Calculated properties

[DFT-HSE06] Ta2GeSi3 [P4/nmm], lattice fixed to that of W2GeSi3: density of states within about 0.4 eV of the Fermi level = 0.221 states/eV per atom
[DFT-HSE06] ZrNi2P2 [P-3m1]: density of states within about 0.2 eV of the Fermi level = 0.607 states/eV per atom
[DFT-PBEsol] hexagonal Li3Sb [P63/mmc]: computed smallest direct gap = 1.832 eV [expt.: Li3Sb (Fm-3m): smallest direct gap 3.1 eV (film, optical)]
[r²SCAN+rVV10] InFeF6 [P-1]: largest spin moment on one atom = 4.186 μB
[DFT-r2SCAN] LaPtP [P63/mmc]: resistivity times mean free path, ρλ (along c) = 61.92 10⁻¹⁶ Ω m²
[DFT-HSE06] SrIrRhSe6 [P312]: energy of formation = -0.58 eV per atom
[DFT-PBEsol] Ba2NaAuO4 [P4/mmm]: energy of formation = -1.83 eV per atom
[r²SCAN+D3(BJ)] Hf2TiSeS5 [Cm]: hole mass (harmonic mean over directions) = 0.323 m_e, highest zone-centre vibration of the computed cell = 345.3 cm⁻¹
[AM05] CsMgBiBr6 [P312] (remark: doubtful: it relaxed to a cell whose proportions differ from the given one's by over 8%): computed band gap = 3.29 eV
[DFT-PBEsol] In3AlPAs3 [Pmm2], pressurized to 2 GPa: lowest optical phonon at the zone centre (negative if imaginary) = 41.08 cm⁻¹
[DFT-PBEsol] AuGa2 [C2/c], lattice fixed to that of AuSn2: mean distance to the nearest neighbour = 2.548 Å
[DFT-r2SCAN] Cu3SbTe4 [I-42m]: lowest optical phonon at the zone centre (negative if imaginary) = 53.24 cm⁻¹
[r²SCAN-L] rutile GeO2 [P42/mnm], uniaxially strained by +1% along [110]: energy relative to the unstrained cell = 1.006 meV/atom, uniaxial stress, positive in tension = 4.008 GPa
[DFT-HSE06] Li2TiF6 [P-31m], +2.25% shear, axes [0001] and [1-100]: computed band gap = 6.87 eV
[DFT-PBEsol] MgGeP2O8 [C2/m], uniaxially strained by +2% along [001]: computed band gap = 3.45 eV
[DFT-r2SCAN] Ba2YZrO6 [C2/m], -2.4% (001) biaxial strain: volume = 15.5 Å³ per atom
[r²SCAN+SOC] TaZr2 [I4/mmm]: computed band gap = 0.00 eV
[DFT (LDA)] TiAl2 [Cmcm]: density of states within about 0.2 eV of the Fermi level = 0.744 states/eV per atom
[DFT-PBEsol] NbCo2Ti [Fm-3m] (remark: without LO-TO splitting): top optical phonon = 252 cm⁻¹
[PET-OMAD-S (machine-learned potential)] Ca2MgCd3Sb4 [Cm]: volume = 27.7 Å³ per atom
[DFT-r2SCAN] TaTiC2 [P4/mmm]: resistivity at 300 K = 15.0 μΩ cm
[DFT-r2SCAN] ScPtNi2 [P4/mmm], pressurized to 10 GPa: density of states within about 0.2 eV of the Fermi level = 0.551 states/eV per atom, mean Fermi velocity = 3.196 10⁵ m/s, spin polarisation near the Fermi level = -68.90 %, largest spin moment on one atom = 0.394 μB
[DFT-r2SCAN] CaIn2O4 [Cmcm]: lowest optical phonon at the zone centre (negative if imaginary) = 54.38 cm⁻¹, mean lattice thermal conductivity at 300 K = 7.184 W/(m K), mean lattice thermal conductivity at 300 K with a single isotope of each element = 7.205 W/(m K)
[PET-MAD-S 1.6 (machine-learned potential)] Ag3Cu [P63/mmc]: energy of formation = 0.09 eV per atom